Simulation summary

Compound; Symmetry; System; observed; Method; Remark; Average volume per atom [A^3/atom]
monoclinic scandium oxyfluoride; #14; biaxially strained by +1% in the (001) plane; unstrained ScOF (P21/c): volume = 11.46 Å³/atom (diffraction); PBEsol; -; 11.4
rhombohedral Pb3 S2 Sn2 Te3; #160; -; -; PBEsol; -; 29.2
trigonal Ti4 W5; #164; biaxially strained by +2% in the (10-10) plane; -; EAM (force field); -; 17.0
orthorhombic ordered Sn3Te0.5Se0.5; #25; -; -; r2SCAN; -; 28.7
monoclinic Li2 O3 Ta1; #12; Imm2 ordering; -; PBEsol; -; 9.1
rhombohedral B1 Ga1 In3 Sb5; #160; -2% [0001] uniaxial strain; -; PET-MAD-S 1.6 (machine-learned potential); -; 30.0
Sr2IrInO6; C2/m; -0.75% biaxial strain in the (001) plane; -; r2SCAN; -; 13.1
tetragonal Ru1 Se4 Sr2; #139; -; -; r2SCAN; -; 26.4
Sr2HfBiO6; P21/c; -; -; MACE-MPA-0 (machine-learned potential); -; 15.0
tetragonal C1 Mo2 Pr1 Si2; #123; biaxially strained by -0.75% in the (001) plane; unstrained C1 Mo2 Pr1 Si2 (P4/mmm): volume = 16.01 Å³/atom (295 K, diffraction); vdW-DF3-opt1; -; 15.9
orthorhombic CH3Cl; #36; -; -; rVV10; -; 11.3
tetragonal F1 I1 K1; #139; -; -; PBEsol; -; 27.0
Rb2KAs; P63/mmc; +0.5% biaxial strain in the (0001) plane; -; HSE06; -; 41.5
tetragonal Cu1 Ru3 Ta8; #123; -; -; BEEF-vdW; -; 16.7
hexagonal Cd1 La1 Pb1; #186; -; -; LAK; -; 31.3
monoclinic C3 Mo1 Ta1 Ti1; #15; -; -; r2SCAN; -; 10.6
monoclinic Al1 Ga2 P3; #8; under 1 GPa; -; CHGNet 0.3.0 (machine-learned potential); -; 20.6
monoclinic C3 Ge2 In1 N1 Si1; #6; -; -; PET-MAD-S 1.6+D3(BJ) (machine-learned potential); -; 12.2
InN; P42/mnm; -1.5% biaxial strain in the (001) plane; unstrained InN (P63mc): volume = 15.39 Å³/atom (diffraction); TM; -; 16.1
orthorhombic C2N2 (cyanogen); #61; -; -; PET-OMat-S+D3(BJ) (machine-learned potential); -; 17.9
trigonal Ni2 Pd1; #164; biaxially strained by -0.75% in the (0001) plane; -; PBEsol; -; 11.9
monoclinic C4 Hf1 Ta1 W2; #12; -; -; r2SCAN; -; 11.1
Y2AsBi; P4/mmm; -; -; MS2; -; 27.7
Al2Ge2O7; C2/m; at 9 GPa; Al2Ge2O7 (C2/c) at ambient pressure: volume = 11.39 Å³/atom (diffraction); HSE06; -; 10.2
perovskite potassium tantalate; -; biaxially strained by -2% in the (110) plane; unstrained KTaO3 (Pm-3m): volume = 12.69 Å³/atom (298 K, diffraction); r2SCAN; -; 12.4
cubic Ga1 Hf1 Li1 Pt1; #216; -; -; MACE-MPA-0 (machine-learned potential); -; 15.5
orthorhombic Co2 Ru1 Si3 Ti3; #38; -; -; r2SCAN; -; 13.2
orthorhombic Ba1 Mn3 O4; #65; -; -; rigid-ion Morse (force field); doubtful: it relaxed to a cell whose proportions differ from the given one's by over 8%; 16.4
orthorhombic Se5 Ta1; #63; under 1.5 GPa; -; rVV10; -; 24.5
rhombohedral LaCuO3; -; -; volume = 11.54 Å³/atom (diffraction); SevenNet-l3i5 (machine-learned potential); -; 11.8
orthorhombic Ag2 Cu1 Li3; #38; biaxially strained by -3% in the (001) plane; -; r2SCAN; -; 14.8
monoclinic ordered Si2.5Ge1.5C; #8; -; -; PET-MAD-S 1.6 (machine-learned potential); -; 16.4